First-principles data

We ran r2SCAN+U on vanadium dioxide (VO₂) (I4/m, No. 87) and found that its atomic volume is 12.0 Å³ per atom. As measured, VO2 (P21/c) has a volume of 9.84 Å³/atom (diffraction).